compound & symmetry & case & method & remark & result & experimental value \\
\hline
Li2TeI6 & P-31m, #162 & - & optB88-vdW & - & V/N 36.4 Å³ per atom & - \\
HgBeC4N4S4 & I-4, #82 & - & DFT (r2SCAN) & - & volumetric mass density 2.708 g/cm3; mean nearest-neighbour (NN) spacing 1.437 Å; cell length a 10.62 Å; ⟨dNN⟩ (Be site, 4-fold coordination) 1.683 Å & - \\
TaRh2B4 & Immm, #71 & +1.5% strain along [001], no Poisson relaxation & DFT (r2SCAN) & - & frequency of the lowest Γ-point optical mode (negative values denote imaginary frequencies) 108.2 cm⁻¹ & - \\
CsCl-type rhodium aluminide & - & +2% (111) biaxial strain & optPBE-vdW & - & frequency of the lowest Γ-point optical mode (negative values denote imaginary frequencies) 235.0 cm⁻¹ & - \\
Rb2NaLuF6 & I4/m, #87 & - & DFT (r2SCAN) & - & cell length a 6.188 Å; c 8.769 Å; volumetric mass density 4.776 g/cm3; mean nearest-neighbour (NN) spacing 2.314 Å & - \\
TlGeI3 & R-3, #148 & at the lattice parameters of TlSnI3 & hybrid DFT (HSE06) & - & calculated band gap Eg 3.37 eV & - \\
PdCoO2 delafossite & - & +1.5% strain along [0001], no Poisson relaxation & DFT (PBEsol) & - & density of electronic states g(E) within roughly 0.2 eV on either side of the Fermi level 0.187 states/eV per atom; Fermi velocity averaged over the Fermi surface 4.653 10⁵ m/s; isotropically averaged Drude plasma energy 3.430 eV; Drude plasma frequency for light polarized in the basal plane 4.189 eV; (ρλ)_avg over directions 22.70 10⁻¹⁶ Ω m²; ρ0λ within the basal plane 15.25 10⁻¹⁶ Ω m² & unstrained PdCoO2 (R-3m): plasma energy 4.09 eV (single crystal, in the basal plane, Drude fit to the optical conductivity) \\
Ba3W2N6 & I4/mmm, #139 & - & DFT (PBEsol) & - & calculated band gap Eg 0.00 eV & - \\
In3Al2N2P3 & R3m, #160 & +2.4% strain along [1-100], no Poisson relaxation & r2SCAN+D4 & - & E_strained − E_unstrained 5.307 meV/atom; σ (uniaxial, tension positive) 3.739 GPa & - \\
MgZn5 & P-6m2, #187 & at the lattice parameters of MgAl5 & DFT (r2SCAN) & - & mean nearest-neighbour (NN) spacing 2.806 Å; ⟨dNN⟩ (Zn site, 12-fold coordination) 2.860 Å & - \\
Mg3ZnGa2Al3 & P-62m & - & r2SCAN+SOC & - & V/N 17.9 Å³ per atom & - \\
ordered CoGa0.25Al0.75 & Pmmm, #47 & - & PBEsol+DMFT & - & largest paramagnetic-state d-shell local moment at long times 0.172 Bohr magnetons; max. d-shell μ_inst 1.342 Bohr magnetons; mass enhancement m*/m 1.409 & - \\
Sr6Bi3IBr2 & C2/m & +4.5% biaxial strain in the (001) plane, other dimensions held & DD-RSH-CAM & - & calculated minimum vertical band gap 1.707 eV & - \\
MgZn5S4Te2 & P3m1, #156 & - & DFT (r2SCAN) & - & electron effective mass m* 0.18 m₀ & - \\
Ti6Al2N & Fm-3m, #225 & - & DFT (r2SCAN) & - & enthalpy of formation -0.70 eV atom⁻¹ & - \\
NbIrPb & F-43m, #216 & - & DFT-LDA & - & frequency of the lowest Γ-point optical mode (negative values denote imaginary frequencies) 161.7 cm⁻¹ & - \\
Mn2GaSi & P4/mmm & - & hybrid DFT (HSE06) & doubtful; without LO-TO splitting & highest optical phonon frequency at Γ 214 cm⁻¹ & - \\
LuZn2In & Fm-3m & - & hybrid DFT (HSE06) & - & calculated band gap Eg 0.00 eV & - \\
NiCN2 (nickel cyanamide) & P-6m2, #187 & under 16 GPa pressure & hybrid DFT (HSE06) & - & magnetic moment 0.00 Bohr magnetons per atom & - \\
InAl2P3 & Imm2, #44 & ε_biax = +2.4% in the (001) plane, all other strains zero & DFT (PBEsol) & - & mean nearest-neighbour (NN) spacing 2.425 Å; shortest In–X distance (X in the first shell) 2.554 Å; largest In–ligand distance in the first coordination shell 2.586 Å & - \\
NbRh & P4/mmm, #123 & strained +3.6% in shear between [100] and [001] & SCAN+rVV10 & - & density of electronic states g(E) within roughly 0.2 eV on either side of the Fermi level 0.763 states/eV per atom; Fermi velocity averaged over the Fermi surface 6.402 10⁵ m/s; E_strained − E_unstrained 7.463 meV/atom; τ 4.270 GPa & - \\
Co2Ag3 & R-3m, #166 & - & PET-OMat-S (machine-learned potential) & - & enthalpy of formation 0.37 eV atom⁻¹ & - \\
Na2CuAg3Cl6 & C2, #5 & - & PET-OMat-S (machine-learned potential) & - & Debye temperature (elastic) 122.8 K & - \\
ordered GeS0.5Te0.5 & Cm, #8 & -0.5% (001) biaxial strain & DFT (r2SCAN) & doubtful: it relaxed to a cell whose proportions differ from the given one's by over 8% & V/N 24.9 Å³ per atom & - \\
ScPt3Al2 & P4/mmm & - & vdW-DF-C09 & - & calculated band gap Eg 0.00 eV & - \\
ScSH & P-6m2 & - & mTASK & - & calculated minimum vertical band gap 2.017 eV & - \\
Hf2Se4IBr3 & P1 & - & vdW-DF-cx & doubtful: it includes the strain energy of another functional's geometry & energy of mixing ΔE_mix (reference states: HfSe2I2 and HfSe2Br2, both in space group C2/m) 6.637 meV/atom & - \\
MgPb2SSe2 & P-3m1, #164 & - & DFT (r2SCAN) & - & enthalpy of formation -0.91 eV atom⁻¹ & - \\
ZrRhPdAu & Pmmm & - & r2SCAN+SOC & - & V/N 16.2 Å³ per atom & - \\
LiLuS2 & P-3m1, #164 & - & DFT (r2SCAN) & - & V/N 19.6 Å³ per atom & - \\
Hf2S & P63/mmc & +2.4% biaxial strain in the (10-10) plane & MACE-MPA-0 (machine-learned potential) & - & V/N 20.2 Å³ per atom & - \\
ordered Ca2SiSe3.5S0.5 & Pm, #6 & -0.8% (100) biaxial strain & DFT (PBEsol) & - & calculated minimum vertical band gap 2.301 eV & - \\